DFT results

Calculations on Mn2AsBr (space group P3m1) (under 2 GPa pressure) with LDA (remark: doubtful: it relaxed to a cell whose proportions differ from the given one's by over 8%) yield a net magnetization of 0.00 μB per atom.

With PBE, we obtain for Na2PtO6 (sodium platinum oxide) (space group R-3) (under 6 GPa pressure) a lattice parameter a of 5.854 angstrom, a c-axis lattice parameter of 9.940 angstrom, a mass density of 5.692 g/cm³, an avg. NN distance r_NN of 1.719 angstrom, a shortest Pt–X distance (X in the first shell) of 2.010 angstrom and a maximum first-shell bond length around platinum of 2.010 angstrom.

Calculations on HfTiVN3 (space group P3m1) with PET-OMAD-S (machine-learned potential) yield a formation energy from the elements of -1.66 eV atom⁻¹.

With PBE+D3(BJ), we obtain for InGa3Se2S2 (space group P3m1) (-2.25% biaxial strain parallel to (0001)) a (0001) out-of-plane strain of 1.239 %.

With LDA, we obtain for NaCaHfNbO6 (space group F-43m) a conduction-band effective mass of 0.47 m₀.

With PW91, we obtain for WC-type NbN (space group P-6m2) a formation energy from the elements of -1.20 eV atom⁻¹. In experiments on NbN (phase not stated), the formation enthalpy is -235.9 kJ/mol, or -1.222 eV/atom (298 K).

With PBE, we obtain for a free-standing 2D crystal of LaYTe6 (lanthanum yttrium telluride) (under an in-plane biaxial strain of +1.5%) a work function Φ of 5.01 eV.

Calculations on L21 MnNi2Si with LDA yield a net magnetization of 0.88 μB per atom.

Calculations on Mn2FeVO6 (space group P4/mmm) with PBEsol yield a net magnetization of 1.25 μB per atom.

Calculations on WZ GaAs with PBE+D3(BJ) yield a cell volume per atom of 23.2 A^3/atom. When GaAs (F-43m) is measured, the volume is 22.59 Å³/atom (diffraction).

With PBEsol, we obtain for Ga4SeS3 (space group Pm) (remark: doubtful) a conduction-band effective mass of 0.36 m₀.

With r2SCAN+rVV10, we obtain for Sc2MnS4Cl2 (space group I4/mmm) (+0.75% shear strain between [110] and [001]) a DOS within ~0.2 eV of E_F of 0.572 states/eV per atom and a maximum site-projected spin moment of 3.653 μ_B.

Calculations on wurtzite AlAs (space group P6_3mc) with GW (G₀W₀@LDA) yield a calculated band gap E_g of 2.12 eV. In experiments on AlAs (F-43m), the band gap is 2.16 eV.

Calculations on ZrSi2O6 (space group C222) with PBEsol (remark: doubtful) yield an orientationally averaged effective hole mass (harmonic average) of 1.979 m₀.

With PBE, we obtain for KSbS2 (space group R-3m) a calculated band gap E_g of 0.96 eV. In experiments on KSbS2 (C2/c), the band gap is 1.67 eV (polycrystal, 300 K, database entry flagged as not calculated).

Calculations on NbSi3C4 (space group P3m1) with PET-OMAD-S (machine-learned potential) yield a lowest Γ-point phonon frequency excluding acoustic modes (imaginary reported as negative) of 41.54 cm^-1.

Calculations on CoPtNi2 (space group Pmmm) with EAM (force field) yield a compression modulus of 196 GPa.

Calculations on a free-standing 2D crystal of WSeTe (under an in-plane biaxial strain of -2.4%) with HSE06@PBE yield a calculated direct gap E_g,dir of 1.787 eV.

With PBEsol, we obtain for CrN (space group I4/mmm) (-2.4% uniaxial strain along [110]) a DOS within ~0.4 eV of E_F of 0.645 states/eV per atom.

Calculations on CaFCl (space group P6_3/mmc) (-0.75% axial strain in the [1-100] direction) with PBE+D3 yield a conduction-band effective mass of 0.56 m₀.

Calculations on a free-standing 2D crystal of Mg2SnSe6S with MACE-MPA-0 (machine-learned potential) yield a formation energy from the elements of -0.44 eV atom⁻¹.

With PBEsol, we obtain for Nb3WC2 (niobium tungsten carbide) (space group Cm) (-0.5% axial strain in the [001] direction) a cell volume per atom of 13.3 A^3/atom.

With RPBE, we obtain for CdNiPCl (space group I-4m2) (lattice parameters set to MgNiPCl values) a DOS within ~0.2 eV of E_F of 0.720 states/eV per atom.

With PBE, we obtain for the Ru-Fe-Pt compound RuFe2Pt (space group P4/mmm) (lattice parameters set to RuFe2Ni values) an avg. NN distance r_NN of 2.506 angstrom and a ⟨d_NN⟩ (Pt site, 14-fold coordination) of 2.710 angstrom.

With optB88-vdW, we obtain for NbSiC2 (space group P63mc) a cell volume per atom of 12.6 A^3/atom.

Calculations on a free-standing 2D crystal of ZrSnSe4 (zirconium tin selenide) with PBE yield a lattice parameter a of 3.782 angstrom, a b-axis length of 6.767 angstrom, an avg. NN distance r_NN of 2.712 angstrom and an out-of-plane distance between the outermost atoms of 3.202 angstrom.

With PBE, we obtain for a free-standing 2D crystal of Sb2Te3 (uniaxial strain of +1.6% parallel to the shortest primitive vector) an avg. NN distance r_NN of 3.051 angstrom, an out-of-plane distance between the outermost atoms of 7.367 angstrom, a shortest Te–X distance (X in the first shell) of 3.015 angstrom, a maximum first-shell bond length around tellurium of 3.198 angstrom and a transverse in-plane strain ε_trans of -0.406 %.

With LDA, we obtain for CaF2-type NiSi2 a DOS within ~0.2 eV of E_F of 0.291 states/eV per atom and an avg. Fermi velocity v_F of 6.632 10⁵ m/s.

Calculations on TaNb3CN3 (space group Pmm2) (-1% axial strain in the [001] direction) with PBEsol yield a DOS within ~0.2 eV of E_F of 0.365 states/eV per atom, an E(ε) − E(0) of 1.590 meV atom⁻¹ and a σ_uniaxial (tensile > 0) of -4.861 GPa.

Calculations on Ge2SbBiS5 (space group P3m1) with r2SCAN+rVV10 yield a conduction-band effective mass of 0.26 m₀.

Calculations on Sc2RuBiO6 (scandium ruthenium bismuth oxide) (space group R3) (+1.5% biaxial strain parallel to (0001)) with PBE yield a net magnetization of 0.10 μB per atom.

With PBE, we obtain for the Ti-Ta-Ru compound TiTaRu2 (space group Fm-3m) (under 6 GPa pressure) a calculated band gap E_g of 0.00 eV.